Simulation summary

DFT-r2SCAN predicts that hexagonal Zr₂BS [P6₃/mmc] has a volume of 16.5 Å³ per atom.
DFT-PBEsol predicts that tetragonal silver vanadium selenide Ag₅V₂Se₈ [P4̄2m] has a volume of 26.9 Å³ per atom.
HSE06+D3 gives PbFCl-type CaHBr a volume of 18.3 Å³ per atom. Experiment gives it a volume of 19.62 Å³/atom (diffraction).
DFT-PBE gives orthorhombic tungsten carbide WC [Pmma] a volume of 13.6 Å³ per atom. As measured, WC (P-6m2) has a volume of 10.38 Å³/atom (diffraction).